Computed values

formula	space group	system	method	remark	ionization potential [eV]	experiment
NaLaO2	R-3m	(11-20) surface, 5.4 Å film	PBE+D3(BJ)	-	3.32	-
Ga2NAs	R3m	(11-20) surface, 7.2 Å film	r2SCAN meta-GGA	-	5.11	-
HfTe5	-	S substituting for Te (next to 2 Hf and 1 Te) in a sheet, 3.33% S	HSE06 hybrid DFT	doubtful: the k-points may have missed a band edge, or a crossing of bands	4.50	-
Ga4InAlSe6	-	2D sheet	LAK	doubtful	6.12	-
Sc2O3 (11-20) surface	R3m	5.1 Å thick film	DFT (PBEsol)	-	5.68	-
LiAlO2	P41212	(001) surface, 6.3 Å film	PBE+D3	-	6.46	-
CaC2-I (110) surface	-	16.2 Å thick film	r2SCAN meta-GGA	-	5.17	-
bronze-phase TiO2 (001) surface	-	12.7 Å thick film	DFT (PBEsol)	-	7.10	TiO2 (P42/mnm): ionisation energy = 7.36 eV (single crystal, (001) face, photoelectron spectroscopy)
MoWO6	Amm2	2D sheet, 1-layer-thick film	rVV10	doubtful	8.67	-
GeSi2N4 (010) surface	P21/m	5.9 Å thick film	DFT-LDA	-	6.58	-
As2S3	P-1	sheet, 1 layer	HSE06@PBE	-	6.24	-
GaSb (110) surface	-	17.1 Å thick film	HSE06@PBE	-	4.71	ionisation energy = 4.79 eV (single crystal, (110) face, 1x1 surface)